[DFT-LDA] yttrium sesquioxide (Y2O3) (P-3m1, no. 164), keeping the La2O3 lattice: computed band-gap energy = 3.46 eV; vs expt.: unstrained Y2O3 (cubic, Ia-3): band gap 5.6 eV
[DFT (PBE)] Fe3 Ni3 Pt1 (R3m, no. 160), +2.4% biaxial strain in (0001), no Poisson relaxation: computed band-gap energy = 0.00 eV
[PBE+U] Mn1 O6 Rh3 (Cmmm, no. 65): volume = 11.3 Å³/atom
[PET-OMat-S (machine-learned potential)] Cu3 In5 Sb1 Sn3 (Amm2, no. 38): E_form = 0.04 eV atom⁻¹
[DFT (PBE)] Mo1 Se1 Te1 (R3m, no. 160) (remark: doubtful: it includes the strain energy of another functional's geometry): E_form = -0.38 eV atom⁻¹
[PW91] HfNbN2 (Pmma) (remark: doubtful: it includes the strain energy of another functional's geometry): energy relative to the ordered P-6m2 structure = -10.32 meV/atom
[DFT (PBE)] Mo3 N4 Ta1 (P-3m1, no. 164), keeping the VMo3N4 lattice: average nearest-neighbor distance = 2.136 angstrom, Ta-site bond length averaged over the 6 nearest neighbours = 2.205 angstrom
[DFT (PBE)] scandium orthoaluminate (ScAlO3) (C2/m, no. 12): electron effective mass = 1.39 m_e
[PET-OMat-S (machine-learned potential)] lanthanum silver oxysulfide (LaAgOS) (P3m1, no. 156): volume = 22.3 Å³/atom; vs expt.: LaAgOS (P4/nmm): volume 18.53 Å³/atom (diffraction)
[r2SCAN meta-GGA] L12 yttrium trialuminide: volume = 19.1 Å³/atom
[r2SCANh] gallium monosulfide (GaS) (R-3m, no. 166): computed E_g^dir = 2.425 eV; vs expt.: GaS (3-layer polytype, R-3m): band gap 2.55 eV (film, room-temperature photoluminescence)
[r2SCAN meta-GGA] Ba1 Ca1 O6 Ti2 (I-42m, no. 121): lowest q = 0 optical phonon frequency ν_opt (minus sign if imaginary) = -138.4 cm^-1
[PBE+D3(BJ)] 1T-nickel ditelluride (P-3m1, no. 164), (0001) in-plane biaxial strain of +2%: computed band-gap energy = 0.00 eV; vs expt.: unstrained NiTe2 (P-3m1): band gap 0 eV (a metal, no gap)
[DFT (PBEsol)] wurtzite AlAs (P63mc), -1.5% biaxial strain in the (0001) plane (remark: without LO-TO splitting): maximum zone-center phonon frequency (no LO-TO splitting) = 364 cm^-1; vs expt.: unstrained AlAs (zinc blende, F-43m): highest zone-centre phonon 363 cm⁻¹ (Raman)
[MACE-MPA-0 (machine-learned potential)] Al1 Ir1 Rh1 (P3m1, no. 156): incompressibility = 222 GPa
[DFT (PBE)] SnSi3 (Pmn21) (remark: without LO-TO splitting): maximum zone-center phonon frequency (no LO-TO splitting) = 471 cm^-1
[PBE+D2] In1 N2 Sc1 (R-3m, no. 166) (remark: doubtful: it includes the strain energy of another functional's geometry): E_form = -0.87 eV atom⁻¹
[PET-MAD-S 1.6 (machine-learned potential)] C1 Ir1 S4 (P21/c, no. 14), -1.5% [100] uniaxial strain: elastic strain energy = 1.593 meV/atom, uniaxial stress (tension positive) = -1.863 GPa
[WC] scheelite-type sodium rhenate(VII), (001) in-plane biaxial strain of +2.4%: electron effective mass = 3.48 m_e
[r2SCAN meta-GGA] C1 N3 Ti4 (Cmmm, no. 65), (001) in-plane biaxial strain of -1%: density of states within about 0.2 eV of the Fermi energy = 0.354 states/eV per atom, elastic strain energy = 4.043 meV/atom, mean biaxial stress (tension positive) = -6.439 GPa
[DFT (PBE)] TiNbN2 (P4/mmm), +2% uniaxial strain along [100], other dimensions held: average nearest-neighbor distance = 2.162 angstrom, distance from niobium to the closest atom in its first coordination shell = 2.162 angstrom, longest Nb–neighbour distance in the first coordination sphere = 2.198 angstrom
[DFT (PBEsol)] neodymium copper oxide (Nd2CuO4) (I4/mmm, no. 139): density of states within about 0.2 eV of the Fermi energy = 1.634 states/eV per atom, electron spin polarization in an energy window around E_F = 95.44 %, highest spin moment of any atom = 2.721 μ_B; vs expt.: ordered moment 1.3 μB (for Nd, roughly, at 0.4 K, by neutron scattering, on a single crystal)
[PBE+D3(BJ)] Bi2SSeTe (R3m), +1% biaxial strain in the (0001) plane: out-of-plane strain normal to (0001) = -1.167 %
[DFT-LDA] Ni1 W1 (Pmm2, no. 25): density of states within about 0.2 eV of the Fermi energy = 0.879 states/eV per atom